DFT results

When CaF2 (Fm-3m) (+2.25% shear strain between [110] and [001]) is calculated with DFT-PBEsol, the static dielectric constant is 8.1. Measurements on CaF2 (Fm-3m) find a static permittivity of 6.8 (at 300 K, by the method of substitution, on single crystals).
When rhombohedral KNbO3 (R3m) is calculated with DFT-r2SCAN, the static dielectric constant is 33.4. Measurements on KNbO3 (Amm2) find a static permittivity of 1000 (single crystal, component paired with r42).
We ran DFT-PBEsol on Bi₂CaLi₄ (R3̄m) (remark: doubtful) and found that its static dielectric constant is 21.6.
When CuNaSe (Cmcm) (at 8 GPa) is calculated with DFT-r2SCAN, the static dielectric constant is 10.2.